Within SevenNet-0 (machine-learned potential), trigonal Mg4GeHfO8 (#156) (remark: without LO-TO splitting) is found to have an ω_max(Γ) of 750 cm⁻¹.
Within PET-MAD-S 1.6 (machine-learned potential), tetragonal Al2AsSb (#123) (remark: without LO-TO splitting) is found to have an ω_max(Γ) of 270 cm⁻¹.
Within PET-OMat-S (machine-learned potential), HfPd2NiSi4 (Pm) (remark: without LO-TO splitting) is found to have an ω_max(Γ) of 367 cm⁻¹.
Rb4TiSe4 (P-43m) was studied in PBEsol (remark: without LO-TO splitting), where its ω_max(Γ) equals 330 cm⁻¹.
trigonal SnSSe (#164) (ε_biax = -0.8% in the (0001) plane) was studied in PBE+D3(BJ) (remark: without LO-TO splitting), where its ω_max(Γ) equals 326 cm⁻¹.
SnSi2O6 (C222) (on the lattice of TiSi2O6) was studied in PBE (remark: without LO-TO splitting), where its ω_max(Γ) equals 1193 cm⁻¹.
Within SevenNet-0 (machine-learned potential), cubic LaLu3S4 (#221) (remark: without LO-TO splitting) is found to have an ω_max(Γ) of 295 cm⁻¹.
Within PET-OMAD-S+D3(BJ) (machine-learned potential), trigonal Al3PAsSb (#156) (uniaxial strain ∥ [11-20]: -1%) (remark: without LO-TO splitting) is found to have an ω_max(Γ) of 432 cm⁻¹.
Within PET-OMat-S (machine-learned potential), rhombohedral RuNiSi4 (#166) (remark: without LO-TO splitting) is found to have an ω_max(Γ) of 344 cm⁻¹.
tetragonal BaSrZrSnO6 (#84) was studied in PBEsol (remark: without LO-TO splitting), where its ω_max(Γ) equals 772 cm⁻¹.
wurtzite MgTe was studied in PBE (remark: without LO-TO splitting), where its ω_max(Γ) equals 254 cm⁻¹.
rock-salt SiC (#225) was studied in r2SCAN+D3(BJ) (remark: without LO-TO splitting), where its ω_max(Γ) equals 429 cm⁻¹. When SiC (3-layer polytype, F-43m) is measured, the highest zone-centre phonon is 795 cm⁻¹ (Raman).
NbF5 (I4/m) (on the lattice of BiF5) was studied in PBE+D3(BJ) (remark: without LO-TO splitting), where its ω_max(Γ) equals 681 cm⁻¹.
Within PET-OMat-S (machine-learned potential), SnGeTe2 (P4/mmm) (+1% biaxial strain in the (100) plane) (remark: without LO-TO splitting) is found to have an ω_max(Γ) of 79 cm⁻¹.
tetragonal Na4SrSe2F2 (#123) was studied in PET-MAD-S 1.6+D3(BJ) (machine-learned potential) (remark: without LO-TO splitting), where its ω_max(Γ) equals 288 cm⁻¹.
cinnabar HgTe (+2% (0001) biaxial strain, out-of-plane dimension fixed) was studied in PET-OMat-S+D3(BJ) (machine-learned potential) (remark: without LO-TO splitting), where its ω_max(Γ) equals 167 cm⁻¹. In the lab, HgTe (zinc blende, F-43m) shows a highest zone-centre phonon of 116 cm⁻¹ (film, 1.5 K, resonant Raman scattering).